Simulation summary

| Crystal | Symmetry | System | Functional | Remark | Result | experimental value |
|---|---|---|---|---|---|---|
| Ti2PdSi2 | Immm | - | DFT-HSE06 | - | elastic Debye temperature θD 539.7 K | - |
| CdS | R3m | - | DFT-PBEsol | - | lowest optical-branch frequency at the BZ center (negative for an imaginary mode) 33.96 cm⁻¹ | - |
| AgAuS | P21/m | - | r²SCAN+rVV10 | - | computed direct gap Eg,dir 0.419 eV | - |
| Cd2SnHgS2Te2 | Cm | - | DFT-r2SCAN | - | density of states within about 0.4 eV of the Fermi energy 0.095 states/eV per atom | - |
| GaAl3AsSb3 | P3m1 | - | PET-OMAD-S (machine-learned potential) | - | Hill shear modulus 28.57 GPa; aggregate Young's modulus Y (VRH) 72.62 GPa; c11 91.22 GPa; c12 36.49 GPa; c13 26.93 GPa; c33 113.1 GPa | - |
| TaPO5 | P4/nmm | at p = 10 GPa | HSE06+BSE | - | binding energy of the lowest zero-momentum exciton 1.139 eV; energy of the lowest optically active exciton 4.977 eV; RI at 589 nm (incl. excitons) 2.110 | - |
| YCu2As2 | P-3m1 | - | DFT-PBEsol | - | free-carrier plasma energy averaged over all directions 4.918 eV; Drude ħω_p (ab-plane component) 4.827 eV; Drude plasma frequency for light polarized along c 5.094 eV; ρ × λ (directional average) 13.24 10⁻¹⁶ Ω m²; ab-plane ρ × λ 13.76 10⁻¹⁶ Ω m²; ρ0 × λ (∥ c) 12.32 10⁻¹⁶ Ω m² | - |
| Sr2ZnTeO6 | C2/m | - | SG4 | - | electron effective mass 0.36 m_e | - |
| Li2PtO3 | C2/m | at p = 10 GPa | DFT-HSE06 | - | computed energy gap 3.93 eV | Li2PtO3 (C2/m) at ambient pressure: band gap = 2.3 eV (UV-visible reflectance) |
| Cd2Mg3ZnS6 | Cm | - | r²SCAN+D4 | - | electron effective mass 0.22 m_e | - |
| La2ZnPtO6 | R-3 | - | MACE-MPA-0 (machine-learned potential) | without LO-TO splitting | highest Γ-point phonon frequency 591 cm⁻¹ | - |
| Ti3VC2P2 | P3m1 | - | DFT-HSE06 | - | computed energy gap 0.00 eV | - |
| MgBe2ZnSe3S | Cm | - | DFT-PBEsol | - | mean atomic volume 19.5 Å³/atom | - |
| Rb2KAu3Bi2 | R-3m | at 3 GPa | MACE-MPA-0 (machine-learned potential) | without LO-TO splitting | highest Γ-point phonon frequency 164 cm⁻¹ | - |
| PbCdSn2Te4 | P2/m | -1.6% axial strain in the [001] direction | DFT-r2SCAN | - | energy relative to the unstrained structure 1.243 meV atom⁻¹; uniaxial stress (+ tensile, − compressive) -0.771 GPa | - |
| tetragonal SnTiO3 | P4mm | - | DFT-r2SCAN | - | bulk modulus B0 77 GPa | SnTiO3 (R-3): bulk modulus = 23 GPa (synchrotron powder diffraction in a diamond anvil cell to 19 GPa) |
| BeZn2STe2 | P63mc | - | DFT (LDA) | - | mean atomic volume 22.4 Å³/atom | - |
| InGa3P2Bi2 | Pm | - | DFT-HSE06 | - | ΔHf -0.12 eV per atom | - |
| In3Ga3P4As2 | P3m1 | - | DFT-PBEsol | doubtful | κph ∥ c at 300 K 9.992 W/m·K | - |
| Si2CGe | P63mc | - | DFT-r2SCAN | - | lattice parameter along the a axis 3.459 Å; lattice constant c 11.76 Å; calculated density 3.838 g/cm³; ⟨dNN⟩ 2.041 Å; shortest bond length from Si to its first coordination sphere 1.917 Å; largest Si–ligand distance in the first coordination shell 2.069 Å | - |
| NaAg3ZrTe4 | P-43m | - | DFT-PBEsol | - | bulk modulus B0 33 GPa | - |
| Ge2SiC | Pmm2 | biaxial ε∥ = -1.5%, (001) plane | WC | - | density of states within about 0.2 eV of the Fermi energy 0.227 states/eV per atom; mean magnitude of the group velocity on the Fermi surface 9.426 10⁵ m/s | - |
| Ga2SbSe | P4/mmm | - | DFT-PBEsol | - | mean atomic volume 21.7 Å³/atom | - |
| Mg3GeO | Pm-3m | - | vdW-DF2 | - | mean atomic volume 15.7 Å³/atom | - |